DFT results

According to optB88-vdW, MoTiN2 (P-6m2) has an energy of formation of -1.2 eV/atom.
At the GGA-PBEsol level, a two-dimensional crystal of Ga4SeS3 (uniaxial ΔL/L_0 = -0.8% along the in-plane direction orthogonal to a shortest lattice vector) (remark: doubtful) shows a hole mass (harmonic mean over directions) of 3.484 m_e.
At the GGA-PBEsol level, NiPtV (C2/c) shows an energy of formation of -0.5 eV/atom.
In the lab, FeN (P63/mmc) shows a volume of 7.29 Å³/atom (diffraction). At the PET-OMat-S (machine-learned potential) level, FeN (iron mononitride) (P63/mmc) shows a volume of 8 Å³/atom.